First-principles data

Experimentally, undoped Al2Fe3Si3 (P-1) has a band gap of 0.18 eV (polycrystal, Arrhenius plot of resistivity). Within HSE06 hybrid DFT, Sn(Si) (11-fold site) in Al2Fe3Si3 (space group P-1, triclinic) (16.7% Sn) is found to have a computed widest gap near the Fermi level of 0.830 eV and a computed gap between filled and empty levels of 0.830 eV.